We ran GGA-PBEsol on orthorhombic CsB3O5 (caesium triborate) [P2_12_12_1, No. 19] and found that its unit cell dimension a is 5.829 Å, its lattice parameter b is 8.404 Å and its c-axis length is 10.015 Å. Measurements on it find a = 6.213, b = 8.521, c = 9.17 Å (diffraction, on the paper's own axes).